Calculated properties

## tetragonal Tl2VSCl5 (I4mm, no. 107), +3% biaxial strain in the (001) plane, other dimensions held
LAK results
remark: doubtful: the result may owe much to the strain of another method's geometry
calculated VBM–CBM gap: 1.10 eV

## C20H17N3O3 (P1), at 0.5 GPa
HSE06+D3(BJ) results
volume per atom: 9.3 Å3/atom
observed: C20H17N3O3 (P1) at ambient pressure: volume = 10.45 Å³/atom (293 K, diffraction)

## monoclinic Pb5HgSe6 (C2/m, no. 12), -1.5% biaxial strain in the (001) plane
DFT (r2SCAN) results
energy relative to the unstrained structure: 2.773 meV atom⁻¹
average in-plane normal stress (+ tensile, − compressive): -1.028 GPa

## monoclinic C31H19N3 (Cc, no. 9), at 1.5 GPa
HSE06+D3(BJ) results
calculated smallest valence-to-conduction band gap at the same k-point: 2.983 eV
hole conductivity effective mass (directional harmonic mean): 2.484 m_0

## trigonal manganese silicon telluride (P-31c, no. 163), at 4.5 GPa
DFT (PBEsol) results
remark: not the ground state
calculated VBM–CBM gap: 0.00 eV

## rhombohedral InCoS2 (R-3m, no. 166), on the lattice of AuCoS2
DFT (PBEsol) results
bulk modulus B_0: 140 GPa

## monoclinic Zn4SeTe2S (Cm, no. 8), +0.8% uniaxial strain along [001]
optB88-vdW results
hole conductivity effective mass (directional harmonic mean): 0.257 m_0
energy relative to the unstrained structure: 0.316 meV atom⁻¹
tension-positive uniaxial stress: 0.508 GPa

## rhombohedral indium mononitride (R3m, no. 160)
DFT (r2SCAN) results
volume per atom: 15.7 Å3/atom
observed: InN (P63mc): volume = 15.39 Å³/atom (diffraction)

## 15R-zinc monosulfide (R3m, no. 160)
Stillinger-Weber (force field) results
volume per atom: 19.7 Å3/atom
observed: volume = 19.85 Å³/atom (15-layer polytype, diffraction)

## monoclinic ZrPt2S6 (C2/m, no. 12), -0.5% uniaxial strain along [010]
CAM-B3LYP results
calculated smallest valence-to-conduction band gap at the same k-point: 4.780 eV

## double perovskite LiLa2RuO6
PBEsol+DMFT results
calculated VBM–CBM gap: 0.97 eV

## tetragonal AlB4N5 (I-4, no. 82), -1.5% uniaxial strain along [001]
hybrid DFT (HSE06) results
remark: doubtful
average electron effective mass: 0.44 m_0

## γ-Cu3Sn (Fm-3m), at 4 GPa
PBEsol+D3(BJ) results
average DOS within approximately ±0.2 eV of the Fermi level: 0.201 states/eV per atom
⟨v_F⟩: 12.96 10⁵ m/s

## ilmenite-type calcium metastannate, -4.5% biaxial strain in the (0001) plane, other dimensions held
TASK results
average electron effective mass: 0.49 m_0

## monoclinic Ga4NbSe8 (C2/m, no. 12)
DFT (r2SCAN) results
d_avg (Se site to first-shell neighbours): 2.553 Å

## orthorhombic AgNa4Cl5 (Immm, no. 71), on the lattice of KNa4Cl5
DFT (r2SCAN) results
Debye temperature from elastic constants: 236.2 K